Compound, Symmetry, Case, Theory, Remark, Result, measured
Mg1 S2 Sn1, "P4/mmm, tetragonal", -, rVV10, -, computed band gap Eg 0.00 eV, -
KCuMoN2, P-4m2, -, PBE, -, electronic density of states near the Fermi level (within about 0.2 eV) 0.583 states/eV per atom, -
C2 Hf1 W1, "P4/mmm, tetragonal", -, PBE, -, bulk modulus B0 297 GPa, -
nitratine (NaNO3), -, -3% biaxial (0001) strain at constant perpendicular cell length, PET-MAD-S 1.6 (machine-learned potential), -, lowest zone-center optical phonon frequency (negative if imaginary) 70.85 cm⁻¹, -
N3 O4 Sc3 Ta2, "I-4m2, tetragonal", -, PBEsol, -, volume per atom 12.2 A^3/atom, -
Al2AsSb, R3m, +0.8% biaxial strain in the (10-10) plane, PBE, -, volume per atom 27.1 A^3/atom, -
Gd2B4O9, P-1, -, PBE+U, -, total magnetic moment per atom 0.93 μB per atom, -
HfPtGe2, Pmn21, -, PBE, -, electronic density of states near the Fermi level (within about 0.2 eV) 0.387 states/eV per atom, -
Ba1 Ca1 O6 P1 Y1, "F-43m, cubic", -, MACE-MPA-0 (machine-learned potential), without LO-TO splitting, maximum zone-center phonon frequency (no LO-TO splitting) 720 cm⁻¹, -
C3 Si1, "R3m, rhombohedral", (0001)-plane biaxial strain: +1.5%, PBE0@PBE, -, computed Eg^dir 4.940 eV, -
tetragonal SrRuO3, "I4/mcm, tetragonal", (001)-plane biaxial strain: +1%, MACE-MPA-0 (machine-learned potential), -, volume per atom 12.7 A^3/atom, unstrained SrRuO3 (Pnma): volume = 12.08 Å³/atom (diffraction)
BiNbO4, Pnna, +1.5% shear strain between [100] and [010], r2SCAN, -, hole effective mass (harmonic mean over directions) 2.630 m_e; energy relative to the unstrained structure 0.255 meV atom⁻¹; σ_shear 0.400 GPa, -
Sr2HfZrO6, Pmm2, -, r2SCAN, doubtful, effective mass of electrons 0.52 m_e, -
Al1 Ga1 In4 N6, "Cm, monoclinic", -, LAK, -, computed band gap Eg 1.14 eV, -
1T-HfSe2, "P-3m1, trigonal", -, CHGNet 0.3.0+D3(BJ) (machine-learned potential), -, volume per atom 23.9 A^3/atom, -
c-ZrO2, -, -, r2SCAN, -, computed band gap Eg 3.87 eV, "band gap = 5.8 eV (cubic fluorite, indirect)"